{"formula": "Na2Nb4O11", "sg": "No. 167", "expt.": "Na2Nb4O11 (C2/c): volume 12.01 Å³/atom (diffraction)", "xc": "r²SCAN", "atomic volume [A^3/atom]": 12.1}
{"formula": "NiPt4", "sg": "No. 166", "xc": "r²SCAN", "atomic volume [A^3/atom]": 14.6}
{"formula": "Zr2AsO2", "sg": "No. 164", "xc": "r²SCAN", "bulk modulus [GPa]": 168}
{"formula": "LaZrN2", "sg": "No. 166", "xc": "r²SCAN", "modulus of rigidity [GPa]": 118, "E-modulus [GPa]": 292}